Simulation summary

With r²SCAN, we obtain for K2Ba2AsP (P-4m2) (remark: doubtful) a m_h* (harmonic average over directions) of 1.308 m_e.

With HSE06, we obtain for the Ni-Ga-Al compound Ni₂GaAl (P4/mmm) (remark: doubtful: it includes the strain energy of another functional's geometry) a relative total energy (Fm-3m phase taken as zero) of 0.87 meV/atom.

Calculations on HgCdZn₂S₃Se (Pm) (+2.4% (001) biaxial strain) with Stillinger-Weber (force field) (remark: without LO-TO splitting) yield a highest-frequency Γ mode without LO–TO splitting of 426 cm-1.

With MACE-MPA-0 (machine-learned potential), we obtain for HgMn₄SeTe₄ (I-4) (remark: not the ground state) a C44 of 18.40 GPa, a VRH Poisson's ratio of 0.351, an aggregate compressional wave velocity V_P of 3.350 km s⁻¹, a polycrystalline transverse sound velocity of 1.603 km s⁻¹ and a Debye temperature derived from elastic moduli of 168.8 K.

Calculations on TiWCN (R3m) (at 7.5 GPa) with r²SCAN yield a unit-cell parameter a of 3.018 Å, a unit cell dimension c of 14.95 Å, a density of 10.89 g/cm³, an average nearest-neighbor distance of 2.110 Å and a mean W-site bond distance (CN = 6) of 2.157 Å.

Calculations on zirconium disulphide (C2/m) with HSE12 yield a calculated energy band gap of 2.1 eV. In experiments on ZrS2 (P-3m1), the band gap is 1.78 eV (single crystal, optical absorption).

Calculations on Ga7P6Sb (R3m) with r²SCAN yield a wavenumber of the lowest-lying optical phonon at the Brillouin zone centre (negative if imaginary) of 38.02 cm-1.

With r²SCAN, we obtain for the Y-Co-Cu compound Y₅Co₄Cu (P4/mmm) a heat of formation of -0.1 eV atom⁻¹.

With r²SCAN, we obtain for FeGaGe (iron gallium germanide) (P4/nmm) a mean density of states in a window of roughly ±0.4 eV centred on E_F of 0.506 states/eV per atom and a maximum phonon frequency at Γ (simulation cell) of 310.4 cm-1.

With PBEsol, we obtain for Ga₂InNAs₂ (Imm2) a V/N of 20 Å3/atom.

With r²SCAN, we obtain for SrCuSi (strontium copper silicide) (P6₃/mmc) a wavenumber of the lowest-lying optical phonon at the Brillouin zone centre (negative if imaginary) of 83.96 cm-1.

Calculations on TaAgPtZn (I-4m2) with optB86b-vdW yield a heat of formation of -0.2 eV atom⁻¹.